DFT results

At the DFT-LDA level, GaAlB$_{3}$N$_{5}$ in R3m, no. 160 (under 5 GPa) shows a volume of 8 Å³/atom.
According to mBEEF, CsBrF$_{6}$ in R$\bar{3}$m, no. 166 has a volume of 19 Å³/atom. In experiments on CsBrF6 (R-3), the volume is 17.48 Å³/atom (diffraction).
At the EAM (force field) level, PtCu$_{2}$ in P$\bar{6}$2m, no. 189 shows a volume of 12 Å³/atom.
At the PET-MAD-S 1.6 (machine-learned potential) level, rutile (TiO$_{2}$) shows a volume of 10 Å³/atom. Measurements on it find a volume of 10.40 Å³/atom (diffraction).
At the r²SCAN level, BaMgPt$_{2}$Si in I$\bar{4}$m2, no. 119 shows a volume of 21 Å³/atom.
At the GGA-PBEsol level, K$_{2}$SnH$_{6}$ in P$\bar{3}$m1, no. 164 shows a volume of 14 Å³/atom.
At the r²SCAN level, Mg2Rh3In in Cmmm (-0.75% uniaxial strain along [100]) shows a volume of 15 Å³/atom.
According to GGA-PBEsol, Cd$_{3}$HgSe$_{4}$ in R3m, no. 160 has a volume of 28 Å³/atom.